Calculated properties

wurtzite CdS (space group P63mc)
functional: GGA-PBEsol
remark: without LO-TO splitting
highest phonon wavenumber at q = 0 (without LO–TO splitting): 295 cm⁻¹
observed: CdS (F-43m): highest zone-centre phonon 246 cm⁻¹ (film, 4.1 nm, 100 K, in situ resonant Raman)